First-principles data

Within EAM (force field), Mo2 W5 (Fmmm, #69) is found to have a volume of 15.8 Å^3/atom. Within r2SCAN+rVV10, CdZnSn2O6 (R3) (R3 order with 50% unlike pairs) is found to have a volume of 12.1 Å^3/atom. Within DFT (PBEsol), Ge1 Si2 Sn1 (Cm, #8) (+0.5% (001) biaxial strain) is found to have a volume of 24.1 Å^3/atom. Within MACE-MPA-0 (machine-learned potential), Ge2 Si5 (Cm, #8) is found to have a volume of 21.2 Å^3/atom. Within DFT (PBEsol), Nb1 Se5 Ta1 (I4mm, #107) (pressure: 2 GPa) is found to have a volume of 37.1 Å^3/atom. Within SevenNet-l3i5 (machine-learned potential), PdNiGe2 (P21/m) is found to have a volume of 15.3 Å^3/atom. Cd2 Se1 Te1 (P3m1, #156) (+3% (0001) biaxial strain) was studied in PET-OMat-S (machine-learned potential), where its volume equals 34.3 Å^3/atom. Within rigid-ion Morse (force field), Ge1 O2 (Pa-3, #205) (pressure: 3 GPa) is found to have a volume of 8.8 Å^3/atom. As measured, Ge1 O2 (P42/mnm) at ambient pressure has a volume of 9.22 Å³/atom (diffraction). Ag3 Br2 I1 (P-3m1, #164) was studied in r2SCAN meta-GGA, where its volume equals 25.7 Å^3/atom. Hf7 N8 Zr1 (P-6m2, #187) was studied in DFT (PBEsol), where its volume equals 11.4 Å^3/atom. Within DFT-LDA, Ge3 Pb4 Sn1 (Pmm2, #25) is found to have a volume of 32.0 Å^3/atom. Al1 Ga1 P2 (R3m, #160) was studied in GFN1-xTB (tight binding), where its volume equals 21.9 Å^3/atom. Within DFT (PBE), layered LiNiO2 (R-3m) (+3.6% biaxial strain in the (0001) plane) is found to have a volume of 9.1 Å^3/atom. C3 Hf1 Ta1 W1 (P-3m1, #164) (pressure: 15 GPa) was studied in r2SCAN meta-GGA, where its volume equals 10.8 Å^3/atom. Pb6 S1 Se2 Te3 (C2, #5) (+0.8% (100) biaxial strain) was studied in GFN1-xTB (tight binding), where its volume equals 27.6 Å^3/atom. Within DFT (PBE), Ge5 Hf1 N8 (I-4, #82) is found to have a volume of 12.4 Å^3/atom.